| Formula | Symmetry | Theory | Bulk modulus [GPa] | measured |
|---|---|---|---|---|
| Al₃Sb₂Se | Immm | PET-OMAD-S (machine-learned potential) | 75 | - |
| V₃IrN | Pm3̄m | HSE06 hybrid DFT | 305 | - |
| A-type Y₂O₃ | - | HSE06 hybrid DFT | 151 | Y2O3 (Ia-3): bulk modulus 148.9 GPa (polycrystal, 99.7% dense, ultrasonic) |
| BiTaO4 | P2/c | DFT (PBEsol) | 128 | - |